ordered Na$_{0.5}$Li$_{0.5}$MgF$_{3}$ (Amm2, orthorhombic); DFT (r2SCAN); formation energy from the elements: -3.47 eV/atom
SnPtS$_{4}$ (P2/m, monoclinic); PET-OMat-S+D3(BJ) (machine-learned potential); formation energy from the elements: -0.53 eV/atom
tetragonal rutile vanadium dioxide; revPBE (remark: doubtful: it includes the strain energy of another functional's geometry); formation energy from the elements: -2.21 eV/atom; vs experiment: formation enthalpy -713 kJ/mol (tetragonal)
Ga$_{2}$Al$_{2}$Bi$_{3}$As (Fmm2, orthorhombic); PET-OMat-S (machine-learned potential); formation energy from the elements: -0.02 eV/atom
C54 TiGe2 (Fddd); DFT (PBE); formation energy from the elements: -0.42 eV/atom
SrMgSe$_{2}$ (P4/mmm, tetragonal); DFT (r2SCAN); formation energy from the elements: -1.74 eV/atom
TiGe$_{2}$O$_{6}$ (C2, monoclinic); DFT (PBEsol); formation energy from the elements: -2.12 eV/atom
In$_{12}$P$_{6}$As$_{3}$BiSb$_{2}$ (P1, triclinic); DFT (r2SCAN) (remark: doubtful: it includes the strain energy of another functional's geometry); formation energy from the elements: -0.28 eV/atom
InGaAlPAs$_{2}$ (Cc, monoclinic); DFT (PBEsol); formation energy from the elements: -0.33 eV/atom
wurtzite magnesium telluride (P6$_{3}$mc, hexagonal); MACE-MPA-0 (machine-learned potential); formation energy from the elements: -0.91 eV/atom; vs experiment: formation enthalpy -208 kJ/mol (powder, tabulated experimental enthalpy)
CaCu5-type LaNi5 (P6/mmm); optB88-vdW; formation energy from the elements: -0.32 eV/atom; vs experiment: formation enthalpy -158.9 kJ/mol (298 K)
Ga2AlSbAs2 (Imm2); LAK (remark: doubtful: it includes the strain energy of another functional's geometry); formation energy from the elements: -0.38 eV/atom
ordered In$_{0.5}$Ga$_{0.5}$S (P6$_{3}$mc, hexagonal); DFT (LDA) (remark: doubtful: it includes the strain energy of another functional's geometry); formation energy from the elements: -0.64 eV/atom
CdI2-type vanadium ditelluride, sheet, 1 layer; DFT (LDA) (remark: doubtful: it includes the strain energy of another functional's geometry); formation energy from the elements: -0.24 eV/atom
ordered Zr$_{0.5}$Ti$_{0.5}$Si (P2$_{1}$/m, monoclinic); BLYP (remark: doubtful: it includes the strain energy of another functional's geometry); formation energy from the elements: -0.57 eV/atom
AgHg$_{3}$Li$_{12}$ (Pm$\bar{3}$m, cubic); DFT (PBE); formation energy from the elements: -0.26 eV/atom